{"formula": "C6H6O7", "sg": "P212121", "case": "at 1 GPa", "xc": "r2SCAN+rVV10", "calculated smallest direct gap [eV]": 4.873}
{"formula": "Mg8S16Si3Ti", "sg": "Pm", "xc": "HSE06", "calculated smallest direct gap [eV]": 3.306}
{"formula": "Cu2CdGeTe4", "sg": "I-42m", "case": "+3% shear strain between [110] and [001]", "xc": "rSCAN", "remark": "doubtful: the gap is so narrow that the bands may be crossed or inverted", "calculated smallest direct gap [eV]": 0.128}
{"formula": "Mg2Pb5S5Se2", "sg": "Cm", "xc": "HSE06", "calculated smallest direct gap [eV]": 1.326}
{"formula": "C14H12F4I2N2", "sg": "P21/c", "xc": "revM06", "calculated smallest direct gap [eV]": 6.186}
{"formula": "ordered Cu2SiTe0.5Se2.5", "sg": "Cm", "xc": "HSE06", "calculated smallest direct gap [eV]": 0.868}
{"formula": "BeHg2Te3", "sg": "Cmc21", "xc": "PBEsol", "calculated smallest direct gap [eV]": 0.432}
{"formula": "silica (SiO2)", "sg": "P6322", "case": "uniaxially strained by -2.4% along [11-20]", "experiment": "unstrained SiO2 (P42/mnm): optical gap = 8.75 eV (single crystal, 290 K, optical absorption threshold)", "xc": "TASK", "calculated smallest direct gap [eV]": 8.699}
{"formula": "MnO4Zr", "sg": "P21/c", "case": "at 3 GPa", "xc": "HSE06", "calculated smallest direct gap [eV]": 2.439, "largest spin moment on one atom [μB]": 2.926}
{"formula": "Lu3O14Ta2Y3", "sg": "C2", "xc": "HSE06@PBE", "calculated smallest direct gap [eV]": 5.716}
{"formula": "AuInMg2S4", "sg": "I-42m", "case": "(001)-plane biaxial strain: +2%", "xc": "PBE0-1/3", "calculated smallest direct gap [eV]": 3.446}
{"formula": "PtS8Sn3", "sg": "P-3m1", "xc": "HSE06+D3(BJ)", "calculated smallest direct gap [eV]": 2.350}
{"formula": "CaPb2O5", "sg": "C2/c", "xc": "M06", "calculated smallest direct gap [eV]": 2.500}
{"formula": "ordered AlAs0.5Sb0.5", "sg": "R3m", "case": "fixed Ga2AsSb cell", "xc": "HSE06", "calculated smallest direct gap [eV]": 1.397}
{"formula": "LuO8ScTa2", "sg": "P2", "case": "(100)-plane biaxial strain: -0.75%", "xc": "PBEsol", "calculated smallest direct gap [eV]": 4.089}
{"formula": "S2Se2Te2W3", "sg": "P3m1", "case": "(0001)-plane biaxial strain: -3%", "xc": "HSE12s", "calculated smallest direct gap [eV]": 0.725}
{"formula": "BP", "sg": "P63/mmc", "case": "-1.5% biaxial strain in the (0001) plane", "experiment": "BP (F-43m): smallest direct gap = 4.25 eV (film, photo- and electroreflectance)", "xc": "B1WC", "calculated smallest direct gap [eV]": 1.403}
{"formula": "ordered PbHf0.5Ti0.5O3", "sg": "P4/mmm", "xc": "DD-RSH-CAM", "calculated smallest direct gap [eV]": 3.409, "median energy of the optical transitions [eV]": 7.834}
{"formula": "F5HHfK2", "sg": "Amm2", "case": "at 4 GPa", "xc": "MS1", "calculated smallest direct gap [eV]": 5.997}
{"formula": "AlPS2Se2", "sg": "P1", "xc": "PBEsol+D3(BJ)", "calculated smallest direct gap [eV]": 2.050}
{"formula": "ZnS", "sg": "P3m1", "experiment": "ZnS (F-43m): band gap = 3.7 eV (295 K, optical transmission)", "xc": "r2SCAN0", "calculated smallest direct gap [eV]": 4.295}
{"formula": "Na5NpO6", "sg": "C2/m", "case": "(100) plane strained biaxially by +2.25%, remaining dimensions unchanged", "xc": "PBEsol", "calculated smallest direct gap [eV]": 1.352}
{"formula": "ordered Hg0.25Cd0.75Se", "sg": "R3m", "case": "fixed HgCd3S4 cell", "xc": "HSE06", "calculated smallest direct gap [eV]": 1.160}
{"formula": "Zr2Sn2PtSe10", "sg": "P3m1", "xc": "PBEsol0", "calculated smallest direct gap [eV]": 2.055}
{"formula": "Ge6S2Se3SnTe2", "sg": "Imm2", "xc": "HSE06", "calculated smallest direct gap [eV]": 0.324}
{"formula": "BiOF", "sg": "P3m1", "experiment": "BiOF (P4/nmm): band gap = 3.4 eV", "xc": "r2SCANh", "calculated smallest direct gap [eV]": 3.561, "median energy of the optical transitions [eV]": 7.170}
{"formula": "CdSeO4", "sg": "Pmn21", "case": "on the lattice of CdSO4", "xc": "PBEsol", "calculated smallest direct gap [eV]": 2.410}
{"formula": "copper niobium sulfide (Cu3NbS4)", "sg": "P-43m", "case": "fixed Cu3VS4 cell", "xc": "revTPSS", "calculated smallest direct gap [eV]": 2.054}
{"formula": "Li2Au2SeS", "sg": "C2/m", "xc": "HSE06", "calculated smallest direct gap [eV]": 2.444}
{"formula": "C2Cl6Zn", "sg": "P21/c", "case": "at 2 GPa", "xc": "rVV10", "calculated smallest direct gap [eV]": 3.163}
{"formula": "O5Sr4Zn", "sg": "I4/m", "xc": "WC", "calculated smallest direct gap [eV]": 2.633}
{"formula": "Pb3Se4Sn", "sg": "Cmmm", "xc": "HSE06", "calculated smallest direct gap [eV]": 0.377}